{"formula": "ZrPSe", "sg": "Immm", "xc": "DFT (r2SCAN)", "mean atomic volume [Å³ per atom]": 20.5}
{"formula": "CaCoH3", "sg": "Pm-3m", "xc": "DFT (PBE)", "mean atomic volume [Å³ per atom]": 8.7}
{"formula": "PbTa2O6", "sg": "P-31m", "xc": "hybrid DFT (HSE06)", "mean atomic volume [Å³ per atom]": 14.6}
{"formula": "Zr₂BeB₃ (zirconium beryllium boride)", "sg": "P6/mmm", "xc": "DFT (r2SCAN)", "mean atomic volume [Å³ per atom]": 11.0}
{"formula": "LaRhTe (lanthanum rhodium telluride)", "sg": "P2₁3", "xc": "DFT (r2SCAN)", "mean atomic volume [Å³ per atom]": 26.0}
{"formula": "TiCd intermetallic", "sg": "P4/mmm", "experiment": "TiCd (P4/nmm): volume = 18.88 Å³/atom (diffraction)", "xc": "DFT (r2SCAN)", "mean atomic volume [Å³ per atom]": 18.7}
{"formula": "Rb3Mn2F7", "sg": "I4/mmm", "xc": "r²SCAN+U", "mean atomic volume [Å³ per atom]": 16.7}
{"formula": "TiTaB₄ (titanium tantalum boride)", "sg": "R-3m", "xc": "DFT (r2SCAN)", "mean atomic volume [Å³ per atom]": 9.1}
{"formula": "Mo2TeBr5", "sg": "C2/m", "xc": "r²SCAN+D4", "mean atomic volume [Å³ per atom]": 28.7}
{"formula": "NbVNi intermetallic", "sg": "Cmcm", "xc": "DFT (PBE)", "mean atomic volume [Å³ per atom]": 14.1}
{"formula": "K₃LiSiO₄", "sg": "C2", "experiment": "K3LiSiO4 (P21/c): volume = 15.41 Å³/atom (diffraction)", "xc": "DFT (r2SCAN)", "mean atomic volume [Å³ per atom]": 15.9}
{"formula": "BaTi3GaBi4", "sg": "P6/mmm", "case": "no spin", "xc": "DFT (r2SCAN)", "mean atomic volume [Å³ per atom]": 28.2}
{"formula": "PbTeO3", "sg": "P41", "experiment": "PbTeO3 (C2/c): volume = 17.79 Å³/atom (diffraction)", "xc": "DFT (PBE)", "mean atomic volume [Å³ per atom]": 18.8}
{"formula": "jeppeite (K₂Ti₆O₁₃)", "experiment": "volume = 12.73 Å³/atom (diffraction)", "xc": "r²SCAN+rVV10", "mean atomic volume [Å³ per atom]": 12.6}
{"formula": "CsAuBrCl₂", "sg": "I4/mmm", "xc": "r²SCAN+rVV10", "mean atomic volume [Å³ per atom]": 30.7}
{"formula": "ThAuAs₂ (thorium gold arsenide)", "sg": "I4/mmm", "xc": "DFT (r2SCAN)", "mean atomic volume [Å³ per atom]": 21.6}